Calculated properties

Fe$_{2}$Pd$_{7}$ (space group P$\bar{3}$1m, trigonal) / GGA-PBEsol / cell volume per atom 14.0 Å^3/atom
InGa$_{6}$P$_{7}$ (space group I$\bar{4}$m2, tetragonal), ε$_{biax}$ = -1% in the (110) plane / HSE06 hybrid DFT / computed min. direct gap 2.134 eV / energy relative to the unstrained structure 1.967 meV atom⁻¹ / average in-plane stress (σ$_{xx}$ + σ$_{yy}$)/2 (tensile > 0) -1.463 GPa
rutile stannic oxide / rigid-ion Morse (force field) / cell volume per atom 12.0 Å^3/atom; vs lab value: volume = 11.92 Å³/atom (diffraction)
WMn2Al (space group P4/mmm), on the lattice of WMn2In / rSCAN / magnetic moment 1.39 μ_B/atom
ReWCr10 (space group P-1), +1% biaxial strain in the (001) plane / GGA-PBEsol / N(E) within ~0.4 eV of E$_{F}$ 0.890 states/eV per atom / energy relative to the unstrained structure 3.834 meV atom⁻¹ / average in-plane stress (σ$_{xx}$ + σ$_{yy}$)/2 (tensile > 0) 4.994 GPa
MoP$_{2}$ (molybdenum diphosphide) (space group C2/m, monoclinic), -2.4% [001] uniaxial strain / r2SCAN meta-GGA / distance from molybdenum to the furthest atom in its first coordination sphere 3.192 Å / mean lateral strain ε$_{lat}$ 0.750 %
CrAsSe (space group Pca21), spins parallel / LDA+U / largest local magnetic moment (spin contribution) 3.003 Bohr magnetons
CaZn$_{2}$O$_{3}$ (space group Immm, orthorhombic) / MACE-MPA-0 (machine-learned potential) / cell volume per atom 12.0 Å^3/atom
C6H18AlCl3N2 (space group Pnma), +2% uniaxial strain parallel to [100] / r2SCAN+D3(BJ) (remark: doubtful) / hole effective mass (harmonic mean over directions) 3.087 m0
Sr$_{2}$RuPbO$_{6}$ (space group P4/mmm, tetragonal) / SevenNet-l3i5 (machine-learned potential) (remark: without LO-TO splitting) / highest-frequency Γ mode without LO–TO splitting 674 cm-1
C$_{8}$H$_{6}$N$_{2}$S$_{6}$ (space group P2$_{1}$/c, monoclinic), pressure: 1.5 GPa / HSE06+D3(BJ) / cell volume per atom 12.1 Å^3/atom; vs lab value: C8H6N2S6 (P21/c) at ambient pressure: volume = 13.60 Å³/atom (150 K, diffraction)
FrNa$_{2}$LiCu$_{2}$P$_{2}$ (space group C2/m, monoclinic), pressure: 2 GPa / GGA-PBEsol / lowest photon energy hν with α ≥ 10 μm⁻¹ 1.299 eV / R(589 nm) 35.19 % / RI at 589 nm 3.454 / extinction coefficient κ (λ = 589 nm) 1.216 / RI at 193 nm 1.282 / extinction coefficient κ (λ = 193 nm) 1.273
NbCo$_{2}$ (space group P6$_{3}$/mmc, hexagonal), ε$_{biax}$ = -1.6% in the (0001) plane / PBEsol+DMFT / long-time d-shell moment in the paramagnet (maximum over sites) 0.272 Bohr magnetons / largest instantaneous d-shell moment m$_{inst}$ 1.750 Bohr magnetons / mass enhancement m*/m 1.390
ScAu2O4 (space group I41/a) / r2SCAN-L (remark: doubtful: it includes the strain energy of another functional's geometry) / E$_{f}$ -1.34 eV atom⁻¹
CrAl$_{4}$ (space group I4/m, tetragonal), moments aligned ferromagnetically / DFT-LDA (remark: doubtful: it includes the strain energy of another functional's geometry) / E$_{f}$ -0.06 eV atom⁻¹; vs lab value: CrAl4 (phase not stated): formation enthalpy = -16.4 kcal/mol (298 K)
CF2OS (space group P21/c), -0.75% biaxial strain in the (010) plane / HSE06+D3 / computed min. direct gap 4.992 eV
GeAt$_{2}$ (space group P6$_{3}$mc, hexagonal) / GAM / electron effective mass 0.18 m0
Pb$_{6}$Ge$_{3}$Si$_{5}$ (space group R3m, rhombohedral), fixed Sn$_{6}$Ge$_{3}$Si$_{5}$ cell / r2SCAN meta-GGA / N(E) within ~0.4 eV of E$_{F}$ 0.184 states/eV per atom
AlAsO4 (space group C2221), -3% biaxial strain in the (001) plane / r2SCAN meta-GGA / hole effective mass (harmonic mean over directions) 2.535 m0 / energy relative to the unstrained structure 4.755 meV atom⁻¹ / average in-plane stress (σ$_{xx}$ + σ$_{yy}$)/2 (tensile > 0) -1.391 GPa
CdAl$_{2}$O$_{4}$ (cadmium aluminum oxide) (space group P$\bar{4}$2m, tetragonal) / G0W0+BSE / refractive index at 589 nm including excitonic effects 1.784
YNi$_{2}$Zn (space group Pmma, orthorhombic), [100], [001] shear strain component = +2.4% / r2SCAN meta-GGA / N(E) within ~0.2 eV of E$_{F}$ 0.672 states/eV per atom / energy relative to the unstrained structure 0.463 meV atom⁻¹ / tangential stress 0.515 GPa
Sc8ZrN6 (space group R-3) / r2SCAN+SOC (remark: doubtful: it includes the strain energy of another functional's geometry) / E$_{f}$ -1.76 eV atom⁻¹
SnHg$_{2}$ZnTe$_{4}$ (space group P$\bar{4}$m2, tetragonal) / GGA-PBEsol / cell volume per atom 34.9 Å^3/atom
C$_{14}$H$_{14}$N$_{4}$O$_{4}$ (space group P$\bar{1}$, triclinic) / rVV10 / cell volume per atom 9.2 Å^3/atom; vs lab value: volume = 9.93 Å³/atom (298 K, diffraction)
Ba4SnGeBi4 (space group Cm), +2.4% biaxial strain in the (010) plane / PET-OMat-S (machine-learned potential) / cell volume per atom 40.7 Å^3/atom
Cu2InBi (space group Pmm2) / r2SCAN meta-GGA / N(E) within ~0.2 eV of E$_{F}$ 0.320 states/eV per atom / average Fermi velocity 9.892 10⁵ m/s
SbTlF6 (space group R-3) / GGA-PBEsol / total (electronic + ionic) dielectric constant 5.9
BaNa$_{2}$GeSSe$_{3}$ (space group Cm, monoclinic), biaxially strained by +2% in the (001) plane, cell otherwise fixed / SevenNet-0 (machine-learned potential) / energy relative to the unstrained structure 3.209 meV atom⁻¹ / average in-plane stress (σ$_{xx}$ + σ$_{yy}$)/2 (tensile > 0) 0.900 GPa
RhAg$_{3}$Cu$_{4}$ (space group P2/m, monoclinic), ε$_{biax}$ = +2.4% in the (001) plane / DFT-LDA / computed E$_{g}$ 0.00 eV
Ti$_{6}$Co$_{5}$Ni (space group Immm, orthorhombic) / GGA-PBEsol / cell volume per atom 12.8 Å^3/atom
β-CuCNS (space group R3m, rhombohedral), +1.6% [11$\bar{2}$0] uniaxial strain / WC / hole effective mass (harmonic mean over directions) 0.775 m0
Cs2InBiI6 (space group Fm-3m), +3% biaxial strain in the (111) plane / evGW0@PBEsol / computed min. direct gap 1.148 eV